[r2SCAN meta-GGA] CuIn3P2S2 in P-4m2 (remark: without LO-TO splitting): top zone-centre optical mode = 342 1/cm
[r2SCAN meta-GGA] Gd2RuO6 in C2/c (remark: without LO-TO splitting): top zone-centre optical mode = 830 1/cm
[r2SCAN meta-GGA] Ga2SnF8 in P-3m1 (remark: has imaginary modes; without LO-TO splitting): top zone-centre optical mode = 595 1/cm
[r2SCAN meta-GGA] B2 WMo in Pm-3m (remark: without LO-TO splitting): top zone-centre optical mode = 187 1/cm
[r2SCAN meta-GGA] L12 VPt3 (remark: without LO-TO splitting): top zone-centre optical mode = 187 1/cm
[r2SCAN meta-GGA] AgBC4N4 in P-43m (remark: without LO-TO splitting): top zone-centre optical mode = 2321 1/cm
[r2SCAN meta-GGA] Mg6Bi2AsN in Fm-3m (remark: has imaginary modes; without LO-TO splitting): top zone-centre optical mode = 490 1/cm
[r2SCAN meta-GGA] Ca2NbO3N in Cmc21 (remark: without LO-TO splitting): top zone-centre optical mode = 927 1/cm
[r2SCAN meta-GGA] BaZn2F6 in P-31m (remark: without LO-TO splitting): top zone-centre optical mode = 442 1/cm
[r2SCAN+rVV10] Ca[B(OH)4]2·2H2O in P2/c (remark: without LO-TO splitting): top zone-centre optical mode = 3576 1/cm
[r2SCAN+U] BaYCuFeO5 in P4mm (remark: without LO-TO splitting): top zone-centre optical mode = 630 1/cm; vs measured: BaYCuFeO5 (alloy, P4/mmm): highest zone-centre phonon = 675 cm⁻¹ (300 K, Raman)
[r2SCAN meta-GGA] KMnP in P4/nmm (remark: without LO-TO splitting): top zone-centre optical mode = 292 1/cm
[PBEsol+U] Co2P2O7 in P-1 (remark: without LO-TO splitting): top zone-centre optical mode = 1108 1/cm
[r2SCAN meta-GGA] K3Gd(BH4)6 in P21/c (remark: without LO-TO splitting): top zone-centre optical mode = 2503 1/cm
[r2SCAN meta-GGA] BaAl2GeO6 in C2/c (remark: has imaginary modes; without LO-TO splitting): top zone-centre optical mode = 921 1/cm
[r2SCAN+rVV10] Cs2OsO3 in P63/mmc (remark: has imaginary modes; without LO-TO splitting): top zone-centre optical mode = 913 1/cm
[r2SCAN+rVV10] WS2 in P-6m2 (remark: without LO-TO splitting): top zone-centre optical mode = 439 1/cm; vs measured: WS2 (P63/mmc): highest zone-centre phonon = 438.3 cm⁻¹ (powder, 300 K, infrared reflectance)
[r2SCAN meta-GGA] SiO2 in C2221 (remark: without LO-TO splitting): top zone-centre optical mode = 1258 1/cm; vs measured: SiO2 (P42/mnm): highest zone-centre phonon = 966.2 cm⁻¹ (Raman)
[r2SCAN meta-GGA] ThCr2Si2-type LaCo2P2 (remark: without LO-TO splitting): top zone-centre optical mode = 375 1/cm; vs measured: highest zone-centre phonon = 347.6 cm⁻¹ (single crystal, Raman)
[r2SCAN meta-GGA] SrLaSi4N7 in P63mc (remark: has imaginary modes; without LO-TO splitting): top zone-centre optical mode = 1074 1/cm
[r2SCAN+U] Gd2V2O7 in C2 (remark: has imaginary modes; without LO-TO splitting): top zone-centre optical mode = 789 1/cm
[r2SCAN+U] LiVO2 in C2/m (remark: without LO-TO splitting): top zone-centre optical mode = 595 1/cm
[r2SCAN+U] Sr3Fe2TeO9 in P-3m1 (remark: without LO-TO splitting): top zone-centre optical mode = 786 1/cm
[r2SCAN meta-GGA] CsNdP4O12 in P21 (remark: without LO-TO splitting): top zone-centre optical mode = 1345 1/cm